Calculated properties

formula; symmetry; system; method; remark; result; measured
hexagonal PtRhTa; No. 194; -; PET-MAD-S 1.6 (machine-learned potential); -; "elastic modulus C44 43.52 GPa; polycrystalline Poisson's ratio ν (Hill average) 0.360; longitudinal wave velocity of the polycrystalline aggregate 4.506 km s⁻¹; polycrystalline transverse sound velocity 2.107 km s⁻¹; ΘD (elastic) 282.6 K"; -
Fe6Co3SiGe2; C2/m; -; PET-OMat-S (machine-learned potential); -; V/N 11.6 Å^3/atom; -
Ge3Bi2S6; R3m; -; rVV10; without LO-TO splitting; ω_max(Γ) 283 cm^-1; -
tetragonal FeNiPt2; No. 123; +1% biaxial strain parallel to (001); HSE; -; V/N 13.9 Å^3/atom; -
CaBi2O6; P-31m; +1% biaxial strain in the (0001) plane; HSE; -; strain along the (0001) plane normal -1.076 %; -
trigonal NbVW; No. 164; -; SevenNet-0 (machine-learned potential); without LO-TO splitting; ω_max(Γ) 217 cm^-1; -
Ga4P2AsSb; P-42m; on the lattice of In4P2AsSb; M08-HX; -; computed band gap 2.21 eV; -
cubic Au3In; No. 221; -; PET-OMAD-S (machine-learned potential); -; V/N 17.9 Å^3/atom; Au3In (Pmmn): volume 17.98 Å³/atom (diffraction)
weberite-type La3O7Ta; No. 63; -3% strain along the [010] axis, no transverse cell relaxation; GGA-PBEsol; -; static dielectric constant ε0 37.8; -
V2AlC MAX phase; P63/mmc; +4.5% uniaxial strain along [1-100]; PET-MAD-S 1.6 (machine-learned potential); -; lowest optical phonon frequency at Γ (imaginary shown as negative) 104.4 cm^-1; -
trigonal S4Se2Sn3; No. 156; -; SOGGA11; doubtful: it includes the strain energy of another functional's geometry; ΔHf -0.36 eV/atom; -
monoclinic CdSe2Zn; No. 8; -; HSE; -; computed band gap 1.82 eV; CdSe2Zn (alloy, F-43m): band gap 2.1 eV (experimental value quoted from Adachi's 2009 compilation)
trigonal HfS3SeZr; No. 156; -; SCAN+rVV10; -; hole effective mass mh* harmonically averaged over directions 0.322 m_0; -
orthorhombic HgPbS2; No. 26; -; r²SCAN; -; ΔHf -0.37 eV/atom; -
tetragonal AgScSe4Si; No. 82; -; PET-MAD-S 1.6 (machine-learned potential); without LO-TO splitting; ω_max(Γ) 415 cm^-1; -
trigonal Cd4Mg2S3Se3; No. 156; +2% biaxial (0001) strain at constant perpendicular cell length; GGA-PBEsol; doubtful; "⟨ε∞⟩ 6.034; long-wavelength index of refraction (isotropic average) 2.456"; -
hexagonal FLaS; No. 187; constrained to the LaSeF lattice; DFT-LDA; -; computed lowest direct band-gap energy E_dir 1.500 eV; unstrained FLaS (P4/nmm): optical gap 2.8 eV (at an unstated temperature)
tetragonal Cd3SnZn2; No. 123; -; HISS; -; V/N 20.7 Å^3/atom; -
rhombohedral B2CaO6Y; No. 148; constrained to the BaYB2O6 lattice; HSE; without LO-TO splitting; ω_max(Γ) 1182 cm^-1; -
VSnO4; I41md; -; optB86b-vdW+U; -; largest atomic spin magnetic moment 1.048 μB; -
monoclinic Hf2N2NbV; No. 6; -; SevenNet-l3i5 (machine-learned potential); without LO-TO splitting; ω_max(Γ) 569 cm^-1; -
rhombohedral Pb6Se7Sn; No. 166; -; PET-MAD-S 1.6 (machine-learned potential); without LO-TO splitting; ω_max(Γ) 159 cm^-1; -
tetragonal ClLi2ORb; No. 123; -; RS-DDH; -; computed band gap 4.85 eV; -
hexagonal MnPbSc; No. 194; -; GGA-PBEsol; -; "near-Fermi-level density of states (DOS, window half-width ≈ 0.4 eV) 0.876 states/eV per atom; spin polarisation near the Fermi level -48.10 %; Voigt–Reuss–Hill shear modulus 43.05 GPa; Young's modulus E in the Hill approximation 110.0 GPa; elastic modulus C11 158.2 GPa; elastic modulus C12 92.39 GPa"; -